DFT results

Crystal	Space group	System	measured	Theory	Remark	Result
Ca3PBrI2	Pm	on the lattice of Cd3PBrI2	-	DFT (LDA)	-	calculated bandgap 1.88 eV
Pb4Ge3Sn	P3m1	-	-	DFT-HSE06	without LO-TO splitting	highest phonon wavenumber at q = 0 (without LO–TO splitting) 210 cm⁻¹
HfO2	Pca21	+2% biaxial strain in the (100) plane	-	SCAN+rVV10	-	energy relative to the unstrained structure 13.14 meV per atom; mean biaxial stress (tension positive) 9.626 GPa
K2TiCl2I4	C2/m	constrained to the K2HfCl2I4 lattice	-	r²SCAN+D3(BJ)-ATM	doubtful	orientationally averaged electronic relative permittivity ε_r,∞ 4.326; long-wavelength refractive index n_∞ averaged over polarisation directions 2.080
YPdAs	F-43m	-	-	DFT-PBEsol	-	calculated E_g (direct) 0.308 eV
Rb4SSe	P4/mmm	(001) biaxial strain, ε = -0.5%	-	GAM	without LO-TO splitting	highest phonon wavenumber at q = 0 (without LO–TO splitting) 152 cm⁻¹
lanthanum vanadate	P4/nbm	pressurized to 1.5 GPa	LaVO4 (P21/c) at ambient pressure: volume 13.91 Å³/atom (diffraction)	DFT-PBEsol	-	mean atomic volume 12.9 Å³/atom
MnSnF6	Fm-3m	-	MnSnF6 (R-3): volume 14.93 Å³/atom (diffraction)	PET-OMat-S (machine-learned potential)	not the ground state	mean atomic volume 17.6 Å³/atom
Cd3HgTe4	R3m	+2.25% [1-100] uniaxial strain	-	PBEsol+D3(BJ)	-	mean atomic volume 33.5 Å³/atom
tin disulfide	Pnnm	-	SnS2 (P-3m1): band gap 2.28 eV (single crystal, 300 K, indirect, XPS and IPES)	DFT-HSE06	-	calculated bandgap 0.52 eV
NbIrAgAl	F-43m	-	-	HISS	-	mean atomic volume 15.7 Å³/atom
LuFClI	R3m	-	-	SG4	doubtful: it includes the strain energy of another functional's geometry	formation energy from the elements -2.47 eV atom⁻¹
SbS2	C2/m	biaxially strained by +1% in the (001) plane, cell otherwise fixed	-	HSE06+D3(BJ)	doubtful: the cell may not be fully relaxed; without LO-TO splitting	highest phonon wavenumber at q = 0 (without LO–TO splitting) 514 cm⁻¹
ScInN2	P2/m	-	-	MGGAC	-	electron effective mass m* 0.56 m0
CuSn	P21/m	-	CuSn (P63/mmc): volume 19.33 Å³/atom (diffraction)	BEEF-vdW	-	mean atomic volume 19.4 Å³/atom
Ga3NSb2	I-4m2	-	-	DFT-r2SCAN	-	mean atomic volume 21.9 Å³/atom